First-principles data

We ran LDA on MgCd2ZnO4 (Imma) (remark: doubtful: it includes the strain energy of another functional's geometry) and found that its formation energy from the elements is -1.63 eV atom⁻¹.
We ran r²SCAN on hexagonal Zr2N2Te (#194) (biaxial ε∥ = +2%, (0001) plane) (remark: without LO-TO splitting) and found that its ω_max(Γ) is 632 cm⁻¹.
When tetragonal Ti2Rh (#139) is calculated with MS-B86bl, the formation energy from the elements is -0.67 eV atom⁻¹.
We ran r2SCAN0 on stannite-type Cu2HgSnTe4 (biaxial ε∥ = +1.5%, (001) plane) and found that its calculated lowest direct bandgap is 1.188 eV, its ΔE vs. the undeformed cell is 2.840 meV/atom and its average in-plane stress (tensile positive) is 0.969 GPa.
We ran r²SCAN on tetragonal AgInAt4 (#82) ((001) in-plane biaxial strain of +1.6%, no out-of-plane cell relaxation) (remark: without LO-TO splitting) and found that its ω_max(Γ) is 152 cm⁻¹.
We ran HSE06+BSE on monoclinic Cd2Zr3O8 (#12) (under uniaxial strain of -1.6% in the [001] direction) and found that its real part of the complex refractive index at 589 nm with excitonic effects is 2.176.
When tetragonal Ti8CuRuRh2 (#139) is calculated with GGA-PBEsol, the elastic stiffness c33 is 230.8 GPa, the elastic stiffness c44 is 99.55 GPa, the Poisson's ratio from the Hill-averaged bulk and shear moduli is 0.292, the polycrystalline longitudinal sound velocity is 6.268 km s⁻¹, the transverse sound velocity vt of the polycrystalline aggregate is 3.399 km s⁻¹ and the Debye temperature (elastic) is 459.8 K.
When NbPdSi (I4mm) is calculated with SevenNet-l3i5 (machine-learned potential), the incompressibility is 174 GPa.
We ran r²SCAN on HP3-SiS2 (biaxial ε∥ = +1.6%, (110) plane) and found that its atomic volume is 22.7 Å^3/atom. Measurements on unstrained SiS2 (I-42d) find a volume of 21.34 Å³/atom (diffraction).
When tetragonal Al3W2V (#123) (constrained to the Ta3W2V lattice) is calculated with r2SCAN+SOC, the net magnetization is 0.56 μB/atom.
We ran HSE on hexagonal SrPd5 (#191) (remark: without LO-TO splitting) and found that its ω_max(Γ) is 236 cm⁻¹.
When orthorhombic VW2NbSi4 (#25) is calculated with PET-OMat-S (machine-learned potential) (remark: doubtful: it relaxed to a cell whose proportions differ from the given one's by over 8%; without LO-TO splitting), the ω_max(Γ) is 427 cm⁻¹.
We ran GGA-PBEsol on tetragonal HfZrMo2 (#123) (remark: doubtful) and found that its phonon contribution to the basal-plane electrical resistivity at 300 K is 32.71 micro-ohm cm, its c-axis resistivity due to electron-phonon scattering at 300 K is 30.94 micro-ohm cm, its electron-phonon coupling constant λ is 1.965 and its electron mean free path at 300 K is 1.613 nm.
We ran GGA-PBEsol on orthorhombic Co5Ga (#65) and found that its incompressibility is 214 GPa.
When cubic MgNbCuNi (#216) is calculated with r²SCAN, the formation energy from the elements is -0.04 eV atom⁻¹.
We ran PBEsol+DMFT on Ni3In (Pm-3m) (-1.2% uniaxial strain along [001]) and found that its maximum PM-phase persistent d-shell moment is 0.209 μB, its instantaneous d-shell moment (maximum over sites) is 1.002 μB and its quasiparticle mass enhancement 1/Z is 1.897.
When Al3BAs2P2 (Fmm2) is calculated with LDA, the polycrystalline shear modulus in the Voigt-Reuss-Hill approximation is 57.76 GPa, the polycrystalline Young's modulus (Hill) is 144.0 GPa, the frequency of the highest optical mode at Γ in the computed cell is 628.6 cm⁻¹, the ΔH_mix relative to B2AsP (P-4m2) and Al2AsP (P-4m2) is 102.4 meV/atom, the Poisson's ratio from the Hill-averaged bulk and shear moduli is 0.246 and the calculated Vickers hardness (empirical relation) is 8.722 GPa.
When tetragonal Zr4PdLi (#123) is calculated with PBEsol+DMFT, the maximum PM-phase persistent d-shell moment is 0.012 μB, the instantaneous d-shell moment (maximum over sites) is 0.782 μB and the quasiparticle mass enhancement 1/Z is 1.004.
We ran r²SCAN on monoclinic Ga4PSb3 (#8) ((001) in-plane biaxial strain of -2.4%, no out-of-plane cell relaxation) and found that its mean distance to the closest neighbouring atom is 2.478 angstrom, its minimum first-shell distance around Ga is 2.385 angstrom and its longest center-to-vertex distance in the Ga coordination polyhedron is 2.644 angstrom.
When tetragonal Sc2InAlN4 (#99) is calculated with GGA-PBEsol (remark: without LO-TO splitting), the ω_max(Γ) is 725 cm⁻¹.
When Cd4HgTe5 (R3m) is calculated with AM05, the calculated Eg is 0.19 eV. Measurements on Cd4HgTe5 (alloy, F-43m) find a band gap of 1.05 eV (300 K, optical transmission).
We ran r²SCAN on Hf2VTiN4 (Pmm2) (on the lattice of Hf2ZrTiN4) and found that its net magnetization is 0.22 μB/atom.
We ran r²SCAN on Ag2H6N2IBr (Pm) and found that its CBM effective mass is 0.38 m_0.
We ran PET-MAD-S 1.6 (machine-learned potential) on Mg3N2 (P63/mmc) (+3% biaxial strain in the (0001) plane, other dimensions held) and found that its ΔE vs. the undeformed cell is 20.07 meV/atom and its average in-plane stress (tensile positive) is 7.936 GPa.